DFT-LDA predicts that PbSnGe2Si8 in P1 has a V/N of 22.0 Å³ per atom. DFT-LDA gives PbHf4GeAs6 in I-42m a V/N of 18.8 Å³ per atom. HSE gives CdLaAsO in P4/nmm a V/N of 20.8 Å³ per atom. r²SCAN predicts that BeCd4Te5 in R3m (-1% uniaxial strain along [0001]) has a V/N of 32.6 Å³ per atom. TM gives NiCoHfSi3 in R3m a V/N of 14.2 Å³ per atom. r2SCAN+SOC gives Ga2AgZr in P4/mmm (at 6 GPa) a V/N of 16.7 Å³ per atom. PET-OMat-S (machine-learned potential) gives B4PAsSb2 in Pmm2 (at 12 GPa) a V/N of 14.2 Å³ per atom. DFT-LDA predicts that GaPtNb in F-43m has a V/N of 17.5 Å³ per atom. DFT-LDA predicts that PtIr2Ti3 in P4/mmm (+2.4% biaxial strain in the (001) plane) has a V/N of 14.7 Å³ per atom. PET-OMat-S (machine-learned potential) predicts that ordered YNi2GeSb0.5As0.5 in Amm2 has a V/N of 17.0 Å³ per atom. BEEF-vdW predicts that antiperovskite PtMn3N (remark: not the ground state) has a V/N of 12.5 Å³ per atom. Experiment gives it a volume of 12.53 Å³/atom (diffraction). DFT-LDA gives Ga7Cu in Fm-3m a V/N of 16.1 Å³ per atom. r²SCAN predicts that Cu2SiSe3 in Imm2 (at 1 GPa) has a V/N of 20.4 Å³ per atom. GGA-PBEsol gives In7P2As2Sb3 in R3m (+2.4% uniaxial strain along [0001]) a V/N of 30.4 Å³ per atom. PET-OMat-S (machine-learned potential) predicts that HgPbTe2 in Pmn2_1 (at 1 GPa) has a V/N of 33.7 Å³ per atom. PET-OMat-S (machine-learned potential) predicts that Ni2YP2 in P-3m1 has a V/N of 15.8 Å³ per atom. r²SCAN gives HfSiC2 in P3m1 (+0.5% uniaxial strain along [0001]) a V/N of 13.1 Å³ per atom. GGA-PBEsol gives Pt2Ta in I4/mmm a V/N of 15.9 Å³ per atom. As measured, Pt2Ta (Cmcm) has a volume of 15.90 Å³/atom (diffraction). GGA-PBEsol predicts that Al2GaIn3P6 in P-4m2 has a V/N of 22.7 Å³ per atom. r²SCAN gives TlRbO in R3m a V/N of 24.3 Å³ per atom. OFR2 gives AlB2-type Ga2Ba a V/N of 27.7 Å³ per atom. mBEEF predicts that AlLa3O in Pm-3m has a V/N of 25.2 Å³ per atom. HSE12+SOC gives TaSi2C3 in P6_3mc a V/N of 11.5 Å³ per atom. DFT-LDA gives ZnTe in P6422 (+2.25% uniaxial strain along [0001]) a V/N of 24.9 Å³ per atom. In experiments on unstrained ZnTe (F-43m), the volume is 28.22 Å³/atom (diffraction).